{"formula": "PtCu", "sg": "C2", "case": "-3.6% biaxial strain in the (100) plane", "xc": "DFT-r2SCAN", "remark": "doubtful: the average over energy may be far from the value at the Fermi level itself, and can even change the other way", "DOS within ~0.2 eV of EF [states/eV per atom]": 0.594}
{"formula": "mercury telluride", "sg": "P63/mmc", "xc": "optPBE-vdW", "volume per atom [Å^3/atom]": 37.7, "expt.": "HgTe (F-43m): volume 33.70 Å³/atom (diffraction)"}
{"formula": "C11H12FIN4O3", "sg": "P1", "case": "at 2 GPa", "xc": "r2SCAN+D3(BJ)", "remark": "doubtful", "directional harmonic mean hole mass ⟨1/mh*⟩⁻¹ [m₀]": 1.916}
{"formula": "Ba2ScC4", "sg": "I4/mmm", "xc": "SevenNet-l3i5 (machine-learned potential)", "C44 [GPa]": 5.40, "Poisson's ratio νH in the Hill approximation": 0.334}
{"formula": "Fe3AlInSi3", "sg": "P-1", "case": "+2% biaxial strain in the (001) plane", "xc": "DFT-HSE06", "calculated band gap [eV]": 0.98}
{"formula": "PrSCl", "sg": "P4/nmm", "xc": "DFT-PBEsol", "ρ [g cm⁻³]": 5.355, "mean distance to the closest neighbouring atom [Å]": 2.806, "lattice parameter a [Å]": 4.169, "lattice constant c [Å]": 7.436, "average nearest-neighbor distance at the 13-coordinate S site [Å]": 3.298}
{"formula": "ScCr2Ge2", "sg": "I4/mmm", "case": "-0.5% biaxial strain in the (001) plane", "xc": "SOGGA", "DOS within ~0.2 eV of EF [states/eV per atom]": 0.511, "maximum local spin moment [Bohr magnetons]": 1.901, "strain energy per atom [meV per atom]": 0.603, "direction-averaged in-plane stress σip (positive for tension) [GPa]": -0.940}
{"formula": "NbWNi2Rh2", "sg": "Imm2", "xc": "DFT-PBEsol", "formation enthalpy [eV per atom]": -0.09}
{"formula": "C6H8Cl2N2Ni", "sg": "P2/c", "case": "at 4.5 GPa", "xc": "B3LYP", "calculated min. direct gap [eV]": 3.681}
{"formula": "hafnon (hafnium silicate)", "case": "+0.5% uniaxial strain along [001]", "xc": "DFT-HSE06", "remark": "doubtful: two programs disagree under PBEsol", "directional harmonic mean hole mass ⟨1/mh*⟩⁻¹ [m₀]": 2.214}
{"formula": "wurtz-stannite MgCu2SiSe4", "case": "+4.5% biaxial strain in the (010) plane", "xc": "DFT-PBEsol", "volume per atom [Å^3/atom]": 22.7, "expt.": "unstrained MgCu2SiSe4 (Pmn21): volume 21.98 Å³/atom (293 K, diffraction)"}
{"formula": "MgMn3SeSTe2", "sg": "Cm", "xc": "DFT-HSE06", "average nearest-neighbor distance at the 4-coordinate Mn site [Å]": 2.664}
{"formula": "MoPd5", "sg": "Cmmm", "xc": "DFT-PBEsol", "DOS within ~0.2 eV of EF [states/eV per atom]": 0.887}
{"formula": "ordered Cs0.25Rb0.75GdTe2", "sg": "R-3m", "xc": "MACE-MPA-0 (machine-learned potential)", "remark": "without LO-TO splitting", "maximum zone-center phonon frequency (no LO-TO splitting) [cm⁻¹]": 131}
{"formula": "Nb2AlSn3", "sg": "Fdd2", "xc": "DFT-PBEsol", "formation enthalpy [eV per atom]": -0.13}
{"formula": "Sr2Ir", "sg": "C2/m", "xc": "PET-OMAD-S (machine-learned potential)", "remark": "without LO-TO splitting", "maximum zone-center phonon frequency (no LO-TO splitting) [cm⁻¹]": 158}
{"formula": "TiReS4", "sg": "P-3m1", "xc": "DFT (LDA)", "magnetic moment per atom [Bohr magnetons per atom]": 0.00}
{"formula": "Ag2Bi2O2SSe", "sg": "P4mm", "xc": "rev-vdW-DF2", "formation enthalpy [eV per atom]": -0.74}
{"formula": "L12 AgCu3", "sg": "Pm-3m", "case": "on the lattice of PdCu3", "xc": "DFT-r2SCAN", "remark": "doubtful: the k-mesh, or the interpolation on it, may be too coarse", "DOS within ~0.2 eV of EF [states/eV per atom]": 0.315, "average Fermi velocity [10⁵ m/s]": 9.387}
{"formula": "Zr2CrTi2Mn", "sg": "Cmcm", "xc": "WC", "DOS within ~0.4 eV of EF [states/eV per atom]": 1.095}
{"formula": "MgGeSbAs", "sg": "Ama2", "case": "C2 order with 58% unlike pairs", "xc": "DFT-HSE06", "remark": "doubtful: it includes the strain energy of another functional's geometry", "formation enthalpy [eV per atom]": -0.16}
{"formula": "Nb3Si5C6Ge2", "sg": "P3m1", "xc": "r2SCAN-L", "remark": "doubtful: it includes the strain energy of another functional's geometry", "formation enthalpy [eV per atom]": 0.06}
{"formula": "Ba2Si3O8", "sg": "P21", "case": "-0.75% biaxial strain in the (001) plane", "xc": "HSEsol+SOC", "calculated band gap [eV]": 6.20}
{"formula": "bismuth ferrite", "sg": "R-3c", "xc": "DFT-HSE06", "magnetic moment per atom [Bohr magnetons per atom]": 1.00, "expt.": "BiFeO3 (perovskite): saturation moment per atom 0.01 μB (in a saturating field, 5 K, weak ferromagnetism of canted antiferromagnet, epitaxial film, SQUID magnetometry)"}
{"formula": "C2H4Sb4", "sg": "P21/c", "case": "+2% biaxial strain in the (010) plane, other dimensions held", "xc": "rVV10", "calculated band gap [eV]": 0.00}
{"formula": "Sr2CaLaNi8", "sg": "R3m", "case": "at 8 GPa", "xc": "DFT-r2SCAN", "lattice parameter a [Å]": 5.025, "lattice constant c [Å]": 24.65, "ρ [g cm⁻³]": 7.615, "mean distance to the closest neighbouring atom [Å]": 2.639, "shortest Ca nearest-neighbour distance [Å]": 2.922, "longest Ca–neighbour distance in the first coordination sphere [Å]": 3.052}
{"formula": "Mg2ZnAs2", "sg": "Ibam", "case": "-3% uniaxial strain along [001]", "xc": "TM", "strain energy per atom [meV per atom]": 3.951, "uniaxial stress (+ tensile, − compressive) [GPa]": -2.225}
{"formula": "Pb2HgS2Cl2", "sg": "C2/m", "case": "+2% biaxial strain in the (001) plane", "xc": "DFT-HSE06", "calculated band gap [eV]": 3.02}
{"formula": "Pb5S2Se2Te", "sg": "C2/m", "case": "-1.5% uniaxial strain along [010]", "xc": "evGW0@r2SCAN", "calculated min. direct gap [eV]": 0.714}
{"formula": "SrRuO3", "sg": "P63mc", "xc": "MACE-MPA-0 (machine-learned potential)", "C11 [GPa]": 101.9, "C12 [GPa]": 45.06, "C13 [GPa]": 14.47, "C33 [GPa]": 189.7, "C44 [GPa]": -9.08}
{"formula": "tetragonal SrSnO3", "sg": "I4/mcm", "case": "-2.4% uniaxial strain along [110]", "xc": "DFT-r2SCAN", "CBM effective mass [m₀]": 0.31}
{"formula": "Ge7Si", "sg": "P-4m2", "case": "+2% uniaxial strain along [100], other dimensions held", "xc": "PET-OMAD-S (machine-learned potential)", "remark": "without LO-TO splitting", "maximum zone-center phonon frequency (no LO-TO splitting) [cm⁻¹]": 372}